| formula | space group | case | functional | remark | result | expt. |
|---|---|---|---|---|---|---|
| α-GeSe | Pnma | - | LDA (VWN) | - | calculated minimum direct energy gap 0.777 eV | smallest direct gap = 1.21 eV (orthorhombic layered, 300 K, photoreflectance) |
| Hg2Zn3SeTe4 (010) | Imm2 | film thickness 6.5 Å | SevenNet-0 (machine-learned potential) | - | surface energy σ 0.2 J m⁻² | - |
| Hf4ZrSc3Si4Ge4 | Cm | - | GGA-PBEsol | - | near-Fermi-level density of states (DOS, window half-width ≈ 0.4 eV) 0.434 states/eV per atom; energy relative to the composition-weighted average of HfZrSiGe and HfScSiGe in their Pmn21 forms 0.517 meV atom⁻¹ | - |
| WMoSe2Te2 | P3m1 | substitutional P impurity at the Se site (PSe) (site 1 of 4), substituted fraction x = 1/12 | rev-vdW-DF2 | - | a 3.418 angstrom; lattice parameter c 26.89 angstrom; average nearest-neighbor distance at the 3-coordinate dopant site 2.414 angstrom; ΔV_atom/V_atom -0.787 % | - |
| Zr4CN3 | R-3m | - | r2SCAN+rVV10 | - | near-Fermi-level density of states (DOS, window half-width ≈ 0.4 eV) 0.263 states/eV per atom | - |
| hexagonal close-packed Pd (10-10) | - | film thickness 7.1 Å | GGA-PBEsol | - | mean nearest-neighbour distance 2.657 angstrom; slab thickness between the outermost nuclei 4.644 angstrom; min. internuclear distance 2.657 angstrom | - |
| ordered MoS1.5Te0.5 | Cm | 2D sheet, 2 ML | r2SCAN+D3(BJ) | - | energy of cleavage 0.5 J m⁻² | - |
| rock salt CaSe (001) | - | film thickness 5.9 Å | r²SCAN | - | ionization potential 5.1 eV | - |
| TiNiSi2 | Pmmm | substitutional Fe impurity at the Ni site (FeNi), substituted fraction x = 1/8 | AM05 | - | near-Fermi-level density of states (DOS, window half-width ≈ 0.4 eV) 0.547 states/eV per atom | - |
| HfTiSn2O8 | P3m1 | - | GGA-PBE | doubtful | CBM effective mass 2.70 m_0 | - |
| HfPbSi2O8 | Cmm2 | - | GGA-PBE | - | a 6.492 angstrom; lattice constant b 6.452 angstrom; lattice parameter c 6.107 angstrom; crystallographic density Dx 7.398 g cm⁻³; mean nearest-neighbour distance 1.854 angstrom; mean Pb–neighbor distance (6 nearest neighbors) 2.163 angstrom | - |
| ordered In0.5Ga1.5O3 | Cm | substitutional F impurity at the O site (FO) (site 6 of 6), substituted fraction x = 1/18 | GGA-PBE | - | ΔE_sub 0.1 eV | - |
| Ta2VSi3C6 | P3m1 | substitutional N impurity at the C site (N(C)) (next to 3 Si and 1 V), 4.17% N doping | GGA-PBE | doubtful | total spin magnetic moment of the cell 1.181 Bohr magnetons | - |
| La2S3 | Pnma | (010) surface, 8.2 Å film | DFT-LDA | - | ionization potential 5.1 eV | - |
| rock-salt ScN | Fm-3m | (001) surface, 11.2 Å film | PET-OMAD-S (machine-learned potential) | - | surface energy σ 1.4 J m⁻² | - |
| Sc4AlInN6 | C2/m | - | CHGNet 0.3.0 (machine-learned potential) | - | volume 11 Å³/atom | - |
| wurtzite MgO | P63mc | (10-10) surface, 5.7 Å film | GGA-PBEsol | - | surface energy σ 1.4 J m⁻² | MgO (Fm-3m): mean surface energy = 1 J/m² (298 K, in vacuum or inert gas) |
| ordered Sc2Se1.5Te1.5 | - | neutral Te-on-Se antisite defect (TeSe) (6-fold site) in a sheet, supercell of 20 atoms | HSE | - | electron affinity 4.5 eV | - |
| 4H-SiC | - | neutral C-on-Si antisite defect (CSi) (site 2 of 2), supercell of 32 atoms | PBE0 | - | calculated largest energy gap near the Fermi level 3.154 eV; calculated E_gap (HOMO-LUMO) 3.154 eV | undoped SiC (4H, P63mc): band gap = 3.3 eV |
| GaAlNP | P3m1 | neutral P interstitial, under +0.8% of biaxial strain in the (0001) plane, 32-atom cell | r²SCAN | - | total spin magnetic moment of the cell 1 Bohr magnetons; largest local magnetic moment (spin contribution) 0.102 Bohr magnetons | - |
| MgSiO3 | C2/m | (100) surface, 12.6 Å film | GGA-PBE | - | ionization potential 7.7 eV | - |
| KNaGa3 | I4/mmm | - | vdW-DF-cx | - | near-Fermi-level density of states (DOS, window half-width ≈ 0.4 eV) 0.192 states/eV per atom; Γ-point frequency of the computational cell's topmost phonon branch 298.7 cm^-1 | - |
| ordered CdSe0.8Te0.2 | F222 | - | HSE06@PBE | - | calculated bandgap 1.0 eV | CdSe0.8Te0.2 (alloy, P63mc): band gap = 1.56 eV (film, optical absorption) |
| GeSc2Se2Te2 | Imm2 | (010) surface, 8.7 Å film | optB88-vdW | - | surface energy σ 0.4 J m⁻² | - |
| PtNiSi | I-4m2 | neutral Ni-on-Si antisite, 24-atom cell | GGA-PBE | - | near-Fermi-level density of states (DOS, window half-width ≈ 0.4 eV) 0.547 states/eV per atom | - |
| monoclinic LiBO2 (010) | - | film thickness 4.4 Å | r²SCAN | - | mean nearest-neighbour distance 1.399 angstrom; slab thickness between the outermost nuclei 3.060 angstrom; min. internuclear distance 1.242 angstrom | - |
| IrCuAl4 | I422 | neutral interstitial O atom (O(i)), supercell of 24 atoms | r²SCAN | - | max. displacement of host atoms 0.146 angstrom | - |
| ordered Sn0.375Si0.625 | P3m1 | - | GGA-PBE | - | near-Fermi-level density of states (DOS, window half-width ≈ 0.4 eV) 0.082 states/eV per atom | - |
| NbC | Immm | - | GGA-PBEsol | - | crystallographic density Dx 7.918 g cm⁻³; mean nearest-neighbour distance 2.223 angstrom; mean Nb–neighbor distance (6 nearest neighbors) 2.224 angstrom | NbC (Fm-3m): density = 7780 kg/m³ (298 K) |
| RuRhAl2 (110) | P4/mmm | film thickness 4.2 Å | r²SCAN | doubtful: it includes the strain energy of another functional's geometry | surface energy σ 2.5 J m⁻² | - |
| Co2CdSi (110) | P4/mmm | film thickness 5.9 Å | GGA-PBEsol | - | electron work function 4.5 eV | - |
| CaWO4 | I41/a | Mo substituting for W, 1 in 4 | RPBE | doubtful: it includes the strain energy of another functional's geometry | ΔE_sub 0.6 eV | - |